Simulation summary

formula, symmetry, case, method, remark, result, observed
LiDyPd4, "F-43m, cubic", -0.75% (001) biaxial strain, PBEsol, -, magnetic moment 0.8 μB/atom, -
Co2PtNi, "Cmmm, orthorhombic", "ε_[001] = -2.25%, uniaxial", SCAN, -, D(E) averaged from about 0.2 eV below to about 0.2 eV above EF 0.680 states/eV per atom; Fermi-surface average of vF 4.348 10⁵ m/s; spin polarization around the Fermi energy -56.63 %; maximum site-projected spin moment 1.984 Bohr magnetons, -
PbLi2Sn, "Fm-3m, cubic", under +3% shear between [110] and [001], PBE0, -, calculated band gap 0.0 eV, -
15R-carborundum, -, -, PBEsol, -, theoretical density 3.140 g cm⁻³; avg. NN distance rNN 1.820 Å; lattice constant a 2.967 Å; c-axis length 41.72 Å; mean C-site bond distance (CN = 4) 1.769 Å, "density 3.21 g/cm³ (15R), a = 3.08, c = 37.82 Å (15R)"
Co6Mn, "P-3m1, trigonal", -, PET-OMat-S (machine-learned potential), -, lowest zone-center optical phonon frequency (negative if imaginary) 36.33 cm⁻¹, -
TaNb2CN2, "P-6m2, hexagonal", -, rSCAN, doubtful: it includes the strain energy of another functional's geometry, ΔHf -1.0 eV atom⁻¹, -
V2RuFe, "P4/mmm, tetragonal", +1.6% (100) biaxial strain, LAK, doubtful, calculated band gap 0.0 eV, -
AlP, P63mc, on the lattice of AlAs, PET-OMAD-S (machine-learned potential), -, bulk modulus 51 GPa, unstrained AlP (F-43m): bulk modulus 95 GPa
ordered GaTe0.5Se0.5, "P3m1, trigonal", "ε_[11-20] = -1.6%, uniaxial", HSE06@PBE, -, calculated lowest direct bandgap 0.810 eV, "GaTe0.5Se0.5 (alloy, monoclinic, C2/m): band gap 1.8 eV (nanostructure, photoluminescence)"
Ag3Sb, "Pmm2, orthorhombic", "+2% equibiaxial strain in (100), other strain components zero", PW91, -, D(E) averaged from about 0.2 eV below to about 0.2 eV above EF 0.321 states/eV per atom, -
VAu4, "I4/m, tetragonal", -2.4% (110) biaxial strain, LDA, -, calculated band gap 0.0 eV, -
Ni7Au, "Fm-3m, cubic", under +3% shear between [110] and [001], PBEsol, -, D(E) averaged from about 0.2 eV below to about 0.2 eV above EF 1.673 states/eV per atom; spin polarization around the Fermi energy -80.30 %; maximum site-projected spin moment 0.702 Bohr magnetons; total energy per atom referenced to zero strain 4.041 meV/atom; τ_shear 3.866 GPa, -
ordered Hf0.5Ti0.5TaSi2, "Pmm2, orthorhombic", -, rev-vdW-DF2, -, D(E) averaged from about 0.2 eV below to about 0.2 eV above EF 0.463 states/eV per atom, -
TlFePO4, "C2/c, monoclinic", -, PBE+U, -, ΔHf -2.1 eV atom⁻¹, -
Pb5SiC2, P3m1, +0.75% biaxial strain in the (0001) plane, r2SCAN, -, D(E) averaged from about 0.2 eV below to about 0.2 eV above EF 0.465 states/eV per atom; total energy per atom referenced to zero strain 0.861 meV/atom; mean in-plane stress σ∥ (positive = tensile) 0.878 GPa, -
GaAlN2, Ima2, -, PBEsol, -, theoretical density 4.742 g cm⁻³; avg. NN distance rNN 1.905 Å; lattice constant a 6.273 Å; lattice constant b 6.272 Å; c-axis length 8.881 Å, -
WMo3Se6Te2, P3m1, +2% uniaxial strain along [1-100], rev-vdW-DF2, -, lattice constant a 3.406 Å; c-axis length 26.50 Å; theoretical density 7.582 g cm⁻³; avg. NN distance rNN 2.577 Å; shortest Se–neighbor distance in the first coordination shell 2.542 Å; d_max from Se to its first coordination shell 2.575 Å, -
Sn2Ge2SSe3, Pm, -, LDA, doubtful: it includes the strain energy of another functional's geometry, ΔHf -0.3 eV atom⁻¹, -
ordered Ga0.4Al0.6P0.6As0.4, "R3m, rhombohedral", -0.75% (0001) biaxial strain, GFN1-xTB (tight binding), -, average volume per atom 22 Å³/atom, -
lead(II) titanate, "P4mm, tetragonal", +3.6% (001) biaxial strain, vdW-DF-C09, without LO-TO splitting, maximum zone-center phonon frequency (no LO-TO splitting) 548 cm⁻¹, "unstrained PbTiO3 (tetragonal, P4mm): highest zone-centre phonon 794 cm⁻¹ (single crystal, A1(LO3) mode, Raman)"
Ba2SrTi3O9, "P-3m1, trigonal", "ε_[11-20] = -2%, uniaxial", rigid-ion Morse (force field), -, average volume per atom 12 Å³/atom, -
ordered SrZr0.5Ti0.5O3, "P4/mbm, tetragonal", -, rigid-ion Morse (force field), -, Hill-averaged shear modulus GH 97.42 GPa; aggregate Young's modulus Y (VRH) 243.9 GPa; highest phonon frequency at q = 0 for the cell used in the calculation 948.9 cm⁻¹; energy relative to the I4/m ordering 9.460 meV/atom; Poisson's ratio (Voigt–Reuss–Hill average) 0.252; longitudinal wave velocity of the polycrystalline aggregate 7.515 km/s, -
NiW, "P4/mmm, tetragonal", under +3.6% shear between [100] and [001], rSCAN, -, calculated band gap 0.0 eV, -
ordered MoS1.5Se0.5, -, "two-dimensional crystal, +1% equibiaxial in-plane strain", SCAN, doubtful, E_vac − E_CBM 4.7 eV, -
ordered Hf0.25Zr0.25Ti0.5Si, "Pm, monoclinic", -, revTPSS, -, D(E) averaged from about 0.2 eV below to about 0.2 eV above EF 0.272 states/eV per atom, -
HfSeO, -, "two-dimensional crystal, +2% equibiaxial in-plane strain", PBEsol, doubtful, E_vac − E_CBM 2.5 eV, -
Cu2NiPbS4, "I-4, tetragonal", "ε_[001] = +0.8%, uniaxial", SevenNet-0 (machine-learned potential), -, total energy per atom referenced to zero strain 0.066 meV/atom; axial stress under uniaxial loading (tensile positive) 0.133 GPa, -
ordered Ge2.5Si0.5N4, "R-3m, rhombohedral", "-3.6% [1-100] uniaxial strain, lateral dimensions fixed", PET-OMAD-S+D3(BJ) (machine-learned potential), -, total energy per atom referenced to zero strain 21.78 meV/atom; axial stress under uniaxial loading (tensile positive) -21.16 GPa, -
AgCuAs2S2, "Pmc2_1, orthorhombic", "+1.6% [100] uniaxial strain, lateral dimensions fixed", PBEsol, -, D(E) averaged from about 0.4 eV below to about 0.4 eV above EF 0.125 states/eV per atom; total energy per atom referenced to zero strain 1.328 meV/atom; axial stress under uniaxial loading (tensile positive) 1.320 GPa, -
ordered SrHf0.5Ti0.5O3, "Amm2, orthorhombic", under +1.5% shear between [001] and [100], PBEsol, doubtful, hole effective mass (harmonic mean over directions) 1.347 m₀, -
InBiPBr, -, two-dimensional crystal, LDA, -, lowest zone-center optical phonon frequency (negative if imaginary) 62.58 cm⁻¹, -
LiZn3, "Fm-3m, cubic", -, AM05, -, D(E) averaged from about 0.2 eV below to about 0.2 eV above EF 0.196 states/eV per atom; Fermi-surface average of vF 13.52 10⁵ m/s, -